First-principles data

* CsCl-type TiAl: r²SCAN DOS within ~0.2 eV of E_F 0.954 states/eV per atom, mean Fermi velocity ⟨v_F⟩ 3.152 10⁵ m/s
* AgSbSe2 (#166): LDA (VWN) (remark: doubtful) DOS within ~0.2 eV of E_F 0.146 states/eV per atom
* PdNiZnAg (Cm), on the lattice of PdNiAuAg: GGA-PBE DOS within ~0.2 eV of E_F 0.674 states/eV per atom, mean Fermi velocity ⟨v_F⟩ 4.060 10⁵ m/s
* body-centered cubic Rb: GGA-PBEsol DOS within ~0.2 eV of E_F 0.896 states/eV per atom, mean Fermi velocity ⟨v_F⟩ 7.298 10⁵ m/s
* VMoS4 (#187): GGA-PBE DOS within ~0.2 eV of E_F 0.291 states/eV per atom, spin polarisation in the vicinity of the Fermi level -38.21 %, largest on-site spin moment 0.869 μB
* CuSnO2 (#99), under uniaxial strain of +1.5% in the [001] direction: PBE+D3(BJ) DOS within ~0.2 eV of E_F 0.452 states/eV per atom, mean Fermi velocity ⟨v_F⟩ 3.230 10⁵ m/s, σ_uniaxial (tensile > 0) 0.146 GPa
* Au4Pb2P3Sb (#8), +2% strain along [100], no Poisson relaxation: GGA-PBEsol DOS within ~0.2 eV of E_F 0.352 states/eV per atom, σ_uniaxial (tensile > 0) 3.189 GPa
* WRu4Ir (#38): GGA-PBEsol DOS within ~0.2 eV of E_F 0.822 states/eV per atom
* Pb3Si7 (#119): LDA DOS within ~0.2 eV of E_F 0.336 states/eV per atom
* ordered In0.75Ga0.25 (#65), under biaxial strain of -3% in the (100) plane: r²SCAN DOS within ~0.2 eV of E_F 0.413 states/eV per atom, mean in-plane stress σ_∥ (positive = tensile) -1.380 GPa
* Bi2RuScO6 (#146): rSCAN DOS within ~0.2 eV of E_F 0.361 states/eV per atom, spin polarisation in the vicinity of the Fermi level -99.98 %, largest on-site spin moment 0.776 μB
* V3Fe3Co2 (P-4m2): GGA-PBEsol DOS within ~0.2 eV of E_F 0.837 states/eV per atom, spin polarisation in the vicinity of the Fermi level 10.69 %, largest on-site spin moment 2.271 μB
* Cd2AsI (#166): LDA DOS within ~0.2 eV of E_F 0.238 states/eV per atom, mean Fermi velocity ⟨v_F⟩ 6.570 10⁵ m/s, Hill shear modulus 19.18 GPa, VRH-averaged elastic modulus E 51.36 GPa, C11 82.84 GPa, C12 41.50 GPa
* TaSn2S6 (#164): r2SCAN+rVV10 DOS within ~0.2 eV of E_F 0.222 states/eV per atom
* Ag3Cu2NiSn2 (#25), (010)-plane biaxial strain: -1.5%, cell clamped out of plane: GGA-PBEsol DOS within ~0.2 eV of E_F 0.333 states/eV per atom, mean in-plane stress σ_∥ (positive = tensile) -4.439 GPa
* MnB2 (#191): PW91 (remark: not the ground state) DOS within ~0.2 eV of E_F 0.320 states/eV per atom, mean Fermi velocity ⟨v_F⟩ 4.812 10⁵ m/s, spin polarisation in the vicinity of the Fermi level 0.57 %, largest on-site spin moment 1.798 μB [observed: ordered moment = 2.6 μB (powder, for Mn, neutron diffraction)]
* bcc Ru: GGA-PBEsol DOS within ~0.2 eV of E_F 1.900 states/eV per atom, mean Fermi velocity ⟨v_F⟩ 3.810 10⁵ m/s
* MnP-type NiSi (#62), under +2.25% shear between [010] and [100]: WC DOS within ~0.2 eV of E_F 0.255 states/eV per atom
* TiAgAl2 (#225): AM05 DOS within ~0.2 eV of E_F 0.884 states/eV per atom, mean Fermi velocity ⟨v_F⟩ 2.837 10⁵ m/s, largest on-site spin moment 0.000 μB
* TiTaSi4 (#22): LDA (VWN) DOS within ~0.2 eV of E_F 0.255 states/eV per atom
* FePt2Ni (#123), under uniaxial strain of -1% in the [001] direction: GGA-PBE DOS within ~0.2 eV of E_F 0.768 states/eV per atom, mean Fermi velocity ⟨v_F⟩ 3.769 10⁵ m/s, spin polarisation in the vicinity of the Fermi level -53.56 %, largest on-site spin moment 3.114 μB
* NaCl-type GaTe: r²SCAN DOS within ~0.2 eV of E_F 0.395 states/eV per atom, mean Fermi velocity ⟨v_F⟩ 11.38 10⁵ m/s
* ordered W0.5Mo0.5 (#67), under biaxial strain of -0.8% in the (001) plane: r²SCAN DOS within ~0.2 eV of E_F 0.490 states/eV per atom, mean in-plane stress σ_∥ (positive = tensile) -4.037 GPa
* RbAgCuBr4 (#119): LDA DOS within ~0.2 eV of E_F 0.190 states/eV per atom